DFT results

Mn6RbAs7O24 [P21/m]; r2SCAN+U; volume 13.2 Å³/atom [expt.: volume 13.27 Å³/atom (293 K, diffraction)]
TlCu3Mg2Y3 [Amm2]; r2SCAN meta-GGA; volume 21.2 Å³/atom
ZnCu2GeS4 [P-42m]; r2SCAN meta-GGA; volume 19.4 Å³/atom
Ag5Cl7 [P1]; HSE06 hybrid DFT; volume 25.4 Å³/atom
InNdSb2 [Cmcm]; r2SCAN+rVV10; volume 30.3 Å³/atom
BaCuO2 [P4/mmm]; r2SCAN meta-GGA; volume 15.1 Å³/atom
AlZnNaN2 [P3m1]; r2SCANh; volume 11.8 Å³/atom
Sc2YCaO5 [Cmcm]; DFT (PBE); volume 12.6 Å³/atom
NiSc2H9 [Immm]; r2SCAN meta-GGA; volume 6.4 Å³/atom
ReZrBa2O6 [P4/mmm]; r2SCAN meta-GGA; volume 14.0 Å³/atom
CaPdPb [P-62m]; r2SCAN meta-GGA; volume 23.3 Å³/atom [expt.: volume 23.00 Å³/atom (diffraction)]
NbMo3Re3 [P-6m2]; r2SCAN+rVV10; volume 15.9 Å³/atom
V2CO [R-3m], no spin; r2SCAN meta-GGA; volume 9.2 Å³/atom
YVO3 [Pnma]; DFT (PBE); volume 11.3 Å³/atom [expt.: volume 11.14 Å³/atom (diffraction)]
Cu3Ra2O4Br2 [I4/mmm]; r2SCAN meta-GGA; volume 22.1 Å³/atom
KSO4 [P-1]; r2SCAN+rVV10; volume 14.4 Å³/atom [expt.: volume 14.60 Å³/atom (diffraction)]
Cd2Ni [P4/mmm]; r2SCAN meta-GGA; volume 18.9 Å³/atom
PdMgCl6 [R3]; r2SCAN+rVV10; volume 23.1 Å³/atom
RbCuF4 [I4/mcm]; r2SCAN meta-GGA; volume 17.0 Å³/atom
Li3As [P63/mmc]; r2SCANh; volume 15.9 Å³/atom [expt.: volume 16.27 Å³/atom (diffraction)]
La2InTe4 [I-42d]; r2SCAN+rVV10; volume 32.4 Å³/atom
TaV2Si [I-42m]; r2SCAN meta-GGA; volume 14.5 Å³/atom
CrTlS2 [R3m]; r2SCAN meta-GGA; volume 20.7 Å³/atom [expt.: volume 19.80 Å³/atom (diffraction)]
FeMn3Ba2Sb4 [Cmme]; r2SCAN meta-GGA; volume 27.6 Å³/atom
NbTi2La2RbO10 [P4mm]; r2SCAN meta-GGA; volume 14.2 Å³/atom
RbGaSn2S6 [P1]; r2SCAN+rVV10; volume 26.4 Å³/atom
Cs3NiO6 [P-1]; r2SCAN+U; volume 22.7 Å³/atom
TiSrF6 [R-3m]; r2SCAN meta-GGA; volume 12.9 Å³/atom
WHgCa2O6 [P21/c]; r2SCAN meta-GGA; volume 13.1 Å³/atom
W10Si20N40Se3 [C2]; r2SCAN+rVV10; volume 12.1 Å³/atom
CsTlF3 [C2/m]; r2SCAN+rVV10; volume 21.2 Å³/atom
AlCo2Na3O6 [P-3m1]; r2SCAN+U; volume 9.3 Å³/atom